Simulation summary

| crystal | space group | method | E_f [eV per atom] | experiment |
|---|---|---|---|---|
| GdTa7O19 | P-6c2 | r²SCAN | -3.20 | - |
| monoclinic Mo1 O7 S1 Zn2 | P2₁, no. 4 | r²SCAN | -1.70 | - |
| monoclinic O20 Sn9 Ti1 | C2/m, no. 12 | r²SCAN | -2.00 | - |
| orthorhombic O5 P1 Te1 | Pnma, no. 62 | r²SCAN | -1.58 | - |
| tetradymite-type Sb₂Te₂Se | R-3m, no. 166 | optB88-vdW | -0.18 | - |
| monoclinic In1 S3 Y1 | P2₁/m, no. 11 | HSE | -1.47 | - |
| orthorhombic Ca2 Mo1 O4 | Pbam, no. 55 | HSE | -2.58 | - |
| rhombohedral Bi2 Mg1 Te4 | R-3m, no. 166 | r²SCAN | -0.48 | - |
| orthorhombic Cu1 Ge4 Hf2 | Cmcm, no. 63 | r2SCAN+rVV10 | -0.49 | - |
| orthorhombic holmium orthoferrite | - | r²SCAN | -2.85 | formation enthalpy -2.879 eV/atom (compiled experimental thermochemistry) |
| WOI2Br | C2/m | HSE | -0.80 | - |
| CaCuO2 | P4/mmm | r²SCAN | -2.00 | - |
| tetragonal Cd1 Mg2 Se4 Zn1 | I-42m, no. 121 | r²SCAN | -1.13 | - |
| Cu2ZnSiTe2S2 | C2 | r2SCAN+rVV10 | -0.40 | - |
| tetragonal Ga3 La2 Pd5 | P-4m2, no. 115 | r²SCAN | -0.82 | - |
| ZrNbC2 | R-3m | r²SCAN | -0.84 | - |
| trigonal Bi2 Se5 Sr2 | P-3m1, no. 164 | vdW-DF-cx | -1.13 | - |
| Sr2PdO3 | Immm | r2SCAN+rVV10 | -2.35 | - |
| Mg2TeS | R3m | r2SCAN+rVV10 | -1.27 | - |
| chalcopyrite copper aluminum diselenide | I-42d, no. 122 | r2SCAN+rVV10 | -0.74 | - |
| tetragonal Co1 Pt4 | I4/mmm, no. 139 | r²SCAN | -0.08 | - |
| orthorhombic La3 S6 Sc1 | Pnnm, no. 58 | HSE | -2.38 | - |
| orthorhombic C2 Os1 Y2 | Pnma, no. 62 | r²SCAN | -0.50 | - |
| monoclinic Cd3 Cu2 Y4 | P2/m, no. 10 | r²SCAN | -0.32 | - |